First-principles data

Ba2ZrTiO6 in P4/mmm by DFT-HSE06 => calculated Eg (direct) 3.368 eV
cubic indium nitride, -1.5% equibiaxial strain in (001) by HSEsol => calculated Eg (direct) 0.309 eV; vs measured: unstrained InN (zincblende, F-43m): band gap 0.61 eV (direct)
BrF3 in Cmc21, +1% biaxial strain in the (001) plane by PBE+D3 => calculated Eg (direct) 2.289 eV
SnNCl in P3m1, No. 156, uniaxial [1-100] strain of -1% by HSE06@PBE => calculated Eg (direct) 1.954 eV
AgNCO in R3m, No. 160, in the NaNCO lattice by HSE06@PBE => calculated Eg (direct) 3.233 eV
NbTaK2O6 in P4/mmm, No. 123, uniaxial [001] strain of -1.2% by DFT-PBE => calculated Eg (direct) 1.990 eV
magnesium metagermanate in P4mm, No. 99, P = 0.5 GPa by PBE0@PBE => calculated Eg (direct) 4.820 eV; vs measured: MgGeO3 (Pbca) at ambient pressure: optical gap 5.68 eV (polycrystal, 295 K, diffuse reflectance)
Cd4SSeTe2 in P3m1, No. 156, uniaxial [0001] strain of +2% by revPBE => calculated Eg (direct) 0.190 eV
CdHgIn2Al2O8 in Pm by HSE06@PBE => calculated Eg (direct) 1.877 eV
SiGe2N4 in I-42d, No. 122 by WC => calculated Eg (direct) 2.484 eV
ordered Hf0.75Zr0.25O2 in C2/m, No. 12, -1% equibiaxial strain in (001) by r2SCANh => calculated Eg (direct) 5.357 eV
SnZn2SiO6 in R3, No. 146, under +3.38% shear between [0001] and [1-100] by GW (G₀W₀@PBEsol) => calculated Eg (direct) 3.489 eV
PbSrPBr, 2D sheet, in the SrPbPI lattice by PBE0@PBE => calculated Eg (direct) 2.463 eV
ScInCu2O4 in P-3m1, No. 164, +1.5% equibiaxial strain in (11-20) by GLLB-SC => calculated Eg (direct) 2.389 eV
AlInCdO4 in Imma, No. 74, +4.5% equibiaxial strain in (001) by DFT-PBE => calculated Eg (direct) 1.196 eV
ordered Sn0.2Si0.8C in R3m, No. 160, uniaxial [11-20] strain of +3% by DFT-r2SCAN => calculated Eg (direct) 3.029 eV
SnCa2GeF8 in P4mm, No. 99, in the Sr2SnGeF8 lattice by r2SCAN+rVV10 => calculated Eg (direct) 4.351 eV
ordered In0.25Al0.75As in Pm, No. 6 by GW (G₀W₀@PBE) => calculated Eg (direct) 1.775 eV
HfSeTe, 2D sheet by rSCAN => calculated Eg (direct) 1.001 eV
Na2O in Pn-3m by HSE06@PBE => calculated Eg (direct) 2.042 eV
zinc chloride in P42/mnm, No. 136 by HSE06@PBE => calculated Eg (direct) 4.345 eV
KLiH2O2 in Pm by DFT-PBEsol => calculated Eg (direct) 2.996 eV
rutile HfO2 in P42/mnm by HSE06@PBE => calculated Eg (direct) 5.735 eV; vs measured: HfO2 (monoclinic, P21/c): smallest direct gap 5.61 eV (powder, 300 K, diffuse reflectance)
niobium pentoxide in Cmmm, No. 65, uniaxial ε_[100] = +1.6%, ε⊥ = 0 by DFT-r2SCAN => calculated Eg (direct) 2.442 eV; vs measured: unstrained Nb2O5 (orthorhombic, Pbam): band gap 3.5 eV
InAgAsCl in I212121, No. 24 by HSE06@PBE => calculated Eg (direct) 1.219 eV
LaSi2NbO8 in I-4m2, No. 119 by HSE06@PBE => calculated Eg (direct) 4.480 eV
GaNbO4 in P2/m by DFT-PBEsol => calculated Eg (direct) 2.610 eV
TiPbCl3I3, 2D sheet by HSEsol => calculated Eg (direct) 2.267 eV
paraelectric lithium niobate in R-3c, No. 167, P = 5 GPa by HSE06@PBE => calculated Eg (direct) 4.597 eV; vs measured: LiNbO3 (R3c) at ambient pressure: smallest direct gap 4.3 eV (single crystal, 298 K, direct transition)
SnTi2Ba3O9 in Amm2, No. 38 by LAK => calculated Eg (direct) 2.991 eV
InYBa2Se5 in Cmc21, No. 36 by HSE06@PBE => calculated Eg (direct) 1.945 eV; vs measured: band gap 2.31 eV (powder, diffuse reflectance)
ordered Cd0.5Zn0.5Te in P3m1, No. 156, -0.8% equibiaxial strain in (0001) by HSE06@PBE => calculated Eg (direct) 1.641 eV